DFT results

formula & space group & system & functional & remark & result & experiment \\
\hline
tetragonal In$_{3}$GaTe$_{4}$ & I422 & +3% biaxial strain in the (110) plane & DFT-r2SCAN & - & volume 33.6 Å³ per atom & - \\
tetragonal AgIn & P4/mmm & +1% biaxial strain in the (100) plane & DFT-PBE & - & volume 21.3 Å³ per atom & - \\
tetragonal gallium selenide (GaSe) & I4/mcm & +1.2% uniaxial strain along [110] & DFT-PBEsol & - & energy relative to the unstrained cell 0.356 meV/atom; uniaxial stress, positive in tension 0.577 GPa & - \\
tetragonal Sc$_{3}$V$_{3}$Tl$_{2}$C$_{2}$ & P-4m2 & - & PET-OMat-S (machine-learned potential) & - & volume 16.2 Å³ per atom & - \\
tetragonal Gd$_{4}$Co$_{3}$Ga$_{16}$ & P4/mmm & - & PBE+U & - & volume 17.9 Å³ per atom & - \\
orthorhombic Ta$_{3}$Nb$_{3}$Sb$_{2}$ & Pmm2 & - & PET-OMat-S (machine-learned potential) & - & bulk modulus 167 GPa & - \\
rhombohedral lanthanum aluminate & R-3c & +2.25% uniaxial strain along [11-20], other dimensions held & DFT-PBEsol & - & lowest optical phonon at the zone centre (negative if imaginary) 45.22 cm⁻¹ & - \\
Cd4SSeTe2 & Pm, No. 6 & - & rSCAN & doubtful: it includes the strain energy of another functional's geometry & energy of formation -0.49 eV per atom & - \\
rhombohedral KYS$_{2}$ & R-3m & - & DFT-PBE & - & hole mass (harmonic mean over directions) 0.580 m_e & - \\
hexagonal CoPt & P6$_{3}$/mmc & - & DFT-PBE & - & density of states within about 0.2 eV of the Fermi level 1.000 states/eV per atom; mean Fermi velocity 3.678 10⁵ m/s; spin polarisation near the Fermi level -64.31 %; largest spin moment on one atom 1.929 μB & CoPt (P4/mmm): ordered moment = 1.7 μB (for Co, on a powder) \\
rhombohedral TaAl & R-3m & - & DFT-PBE & - & density 9.950 g/cm³; mean distance to the nearest neighbour 2.890 Å; lattice constant a 2.922 Å; lattice constant c 14.08 Å; mean distance from the Ta site to its 12 nearest neighbours 2.906 Å & - \\
trigonal Ba$_{2}$SrHf$_{3}$O$_{9}$ & P-3m1 & - & DFT-PBE & doubtful & hole mass (harmonic mean over directions) 1.226 m_e & - \\
cubic BaAg$_{4}$La & F-43m & on the lattice of BaMg4La & DFT-PBE & - & density of states within about 0.2 eV of the Fermi level 0.906 states/eV per atom & - \\
tetragonal NiAg & P4/mmm & - & PET-OMat-S (machine-learned potential) & - & volume 14.1 Å³ per atom & - \\
luzonite-type In$_{3}$GaAs$_{4}$ & P-43m & +3% biaxial strain in the (001) plane, other dimensions held & DFT-PBEsol & - & mean distance to the nearest neighbour 2.593 Å; shortest distance from Ga to its first shell of neighbours 2.541 Å; longest distance from Ga to its first shell of neighbours 2.541 Å & - \\
cubic RbMnH$_{3}$ & Pm-3m & - & SevenNet-0 (machine-learned potential) & - & bulk modulus 37 GPa & - \\